DFT results

crystal, space group, system, method, remark, formation energy from the elements [eV per atom], experiment
HfAuB4, "P6/mmm, No. 191", -, r²SCAN, -, -0.07, -
SrCa5Se6, C2/m, -, PBEsol, -, -2.04, -
MnIr3Al2, P4/mmm, -, PBEsol, not the ground state, -0.66, -
Mg3NiAu2, P4/mmm, -, LDA, -, -0.46, -
Zr2Sn, I4/mcm, -, MS2, doubtful: it includes the strain energy of another functional's geometry, -0.57, -
Au2CoSn, "F-43m, No. 216", -, BEEF-vdW, -, 0.19, -
Pt3Sn, "Pmmn, No. 59", -, r²SCAN, -, -0.29, "Pt3Sn (Pm-3m): formation enthalpy -200.8 kJ/mol (298 K, direct calorimetry)"
NbW2Re4, "I4mm, No. 107", -, PET-MAD-S 1.6 (machine-learned potential), -, 0.05, -
Pb6SnSSe6, R3m, -, r²SCAN, -, -0.64, -
TiSn3S6Se2, "C2, No. 5", -, PET-OMat-S (machine-learned potential), -, -0.54, -
Ga2Al2SbAs3, "P3m1, No. 156", -, MACE-MPA-0 (machine-learned potential), -, -0.32, -
AuNi2Sn2, "Pmma, No. 51", -, r²SCAN, -, -0.17, -
Ta5Al, "C2/m, No. 12", -, PET-OMat-S (machine-learned potential), -, -0.05, -
Li2PbPH, "Cmcm, No. 63", -, r²SCAN, -, -0.30, -
CuGaSeS, "P-4, No. 81", -, PBEsol, -, -0.53, -
Mg2BiI, "P4/mmm, No. 123", -, WC, -, -0.59, -
Ta3Nb2CN4, "P3m1, No. 156", -, PET-OMat-S (machine-learned potential), -, -1.02, -
Hg4Be3Se2Te5, "R3m, No. 160", -, PET-OMAD-S (machine-learned potential), -, -0.18, -
Na3CrBr6, "P-31c, No. 163", -, r²SCAN, -, -1.61, -
TaNbSn4, I422, -, r²SCAN+SOC, doubtful: it includes the strain energy of another functional's geometry, -0.02, -
Y4BiSb3, "Cmmm, No. 65", -, MACE-MPA-0 (machine-learned potential), -, -1.10, -
MgCu5S5Se, P3m1, -, r²SCAN, -, -0.46, -
Au2SnBi, P-6m2, P-6m2 order with 50% unlike pairs, r²SCAN+D3(BJ), doubtful: it includes the strain energy of another functional's geometry, -0.06, -
ScAl5As5Se, "P1, No. 1", -, LDA, doubtful: it includes the strain energy of another functional's geometry, -0.49, -